Calculations on Cu₂SbI₂ (space group No. 160) with HSE06+D3 yield a calculated minimum direct band gap of 1.98 eV, a crystal density of 6.01 g cm⁻³ and an E_compound − E_competing phases of 56 meV/atom.
With DFT (r2SCAN), we obtain for LiCdInP2 (space group P-4m2) a calculated minimum direct band gap of 0.74 eV.
In experiments on Ga2Te5 (I4/m), the smallest direct gap is 1.36 eV (film, optical absorption corrected for scattering). With hybrid DFT (HSE06), we obtain for Ga₂Te₅ (space group No. 58) a calculated minimum direct band gap of 1.52 eV.
Calculations on In₂AsP (space group No. 115) with hybrid DFT (HSE06) yield a calculated minimum direct band gap of 0.83 eV, a crystal density of 5.15 g cm⁻³ and an E_compound − E_competing phases of 7 meV/atom.
Experimentally, GaAs0.5Sb0.5 (alloy, F-43m) has a band gap of 0.81 eV. Calculations on Ga₂SbAs (space group No. 31) with r²SCANh yield a calculated minimum direct band gap of 0.63 eV, a crystal density of 5.48 g cm⁻³ and an E_compound − E_competing phases of 41 meV/atom.
Calculations on RbBa4Zr4N8F (space group P4/nmm) with hybrid DFT (HSE06) yield a calculated minimum direct band gap of 2.08 eV.
Calculations on Lu8Zr5O22 (space group Amm2) with r²SCAN0 yield a calculated minimum direct band gap of 6.80 eV, a crystal density of 6.62 g cm⁻³ and an E_compound − E_competing phases of 93 meV/atom.
With hybrid DFT (HSE06), we obtain for KZnGaSi₃As₂Se (space group No. 156) a calculated minimum direct band gap of 0.22 eV.
Calculations on Ag₂ZnSiTe₄ (space group No. 121) with hybrid DFT (HSE06) yield a calculated minimum direct band gap of 0.96 eV, a crystal density of 5.64 g cm⁻³ and an E_compound − E_competing phases of 15 meV/atom.
Calculations on BiCuO₂ (space group No. 14) (without spin polarization) with r²SCAN+U yield a calculated minimum direct band gap of 1.77 eV.
With HSE06+D3, we obtain for KCdGaAs₂ (space group No. 62) a calculated minimum direct band gap of 0.46 eV, a crystal density of 5.10 g cm⁻³ and an E_compound − E_competing phases of 46 meV/atom.
With hybrid DFT (HSE06), we obtain for HfP₂O₇ (space group No. 2) a calculated minimum direct band gap of 7.39 eV and a calculated Eg (with SOC) of 7.28 eV.
With hybrid DFT (HSE06), we obtain for Zn2Ru5Te12 (space group Pmn21) a calculated minimum direct band gap of 1.22 eV.
Calculations on MgAl₂TiN₄ (space group No. 7) with DFT (r2SCAN) yield a calculated minimum direct band gap of 3.94 eV.
In the lab, CuAlTe2 (I-42d) shows a band gap of 2.06 eV and a band gap of 2.18 eV (single crystal, 80 K, absorption edge from transmission and reflection). Calculations on chalcopyrite CuAlTe₂ with hybrid DFT (HSE06) yield a calculated minimum direct band gap of 2.27 eV and a calculated Eg (with SOC) of 2.04 eV.
With hybrid DFT (HSE06), we obtain for CaPbSe2 (space group I41/amd) a calculated minimum direct band gap of 1.86 eV and a calculated Eg (with SOC) of 1.21 eV.
With DFT (r2SCAN), we obtain for NaLaAlSbO6 (space group R3) a calculated minimum direct band gap of 3.79 eV.
As measured, CaTiO3 (orthorhombic perovskite, Pnma) has a smallest direct gap of 3.5 eV (Gamma-Gamma, approximate). As measured, CaTiO3 (orthorhombic phase II, Pnma) has a density of 4.1 g/cm³ (298 K). With r²SCANh, we obtain for CaTiO3 (space group Pbcm) a calculated minimum direct band gap of 3.94 eV, a crystal density of 4.05 g cm⁻³ and an E_compound − E_competing phases of -28 meV/atom.
With hybrid DFT (HSE06), we obtain for Cs2CdGeTe4 (space group C2/c) a calculated minimum direct band gap of 1.31 eV.
With hybrid DFT (HSE06), we obtain for Cd₃Zn₅Br₁₆ (space group No. 5) a calculated minimum direct band gap of 4.09 eV.
With HSE06+D3, we obtain for Sn2GeS6 (space group P-31m) a calculated minimum direct band gap of 2.34 eV, a crystal density of 4.44 g cm⁻³ and an E_compound − E_competing phases of 47 meV/atom.
Calculations on ZnGa₂SnAs₄ (space group No. 82) with hybrid DFT (HSE06) yield a calculated minimum direct band gap of 0.95 eV.
When HfO2 (monoclinic, P21/c) is measured, the smallest direct gap is 5.61 eV (powder, 300 K, diffuse reflectance). With DFT (PBEsol), we obtain for t-HfO₂ a calculated minimum direct band gap of 4.65 eV.
Calculations on IrGaSi (space group Aea2) with hybrid DFT (HSE06) yield a calculated minimum direct band gap of 0.65 eV.
With hybrid DFT (HSE06), we obtain for K₂NaInP₂ (space group No. 72) a calculated minimum direct band gap of 1.91 eV.
Calculations on Tb₅O₄F₇ (space group No. 39) with hybrid DFT (HSE06) (remark: 4f levels left out) yield a calculated minimum direct band gap of 6.29 eV.
With hybrid DFT (HSE06), we obtain for NdCu₂BS₄ (space group No. 152) (remark: 4f levels left out) a calculated minimum direct band gap of 2.03 eV.
Calculations on Ga₂Se₅ (space group No. 34) with hybrid DFT (HSE06) yield a calculated minimum direct band gap of 2.00 eV, a crystal density of 4.74 g cm⁻³ and an E_compound − E_competing phases of 21 meV/atom.
With hybrid DFT (HSE06), we obtain for Al3SnGeSb3 (space group R3m) a calculated minimum direct band gap of 0.92 eV.
Calculations on CdGa₂GeAs₄ (space group No. 17) with hybrid DFT (HSE06) yield a calculated minimum direct band gap of 0.49 eV.
With hybrid DFT (HSE06), we obtain for NaMo₃Tc₃Te₃Se₃S₂ (space group No. 146) a calculated minimum direct band gap of 1.71 eV.
With r²SCAN+U, we obtain for LuCu₆Ta₇O₂₂ (space group No. 5) a calculated minimum direct band gap of 2.18 eV.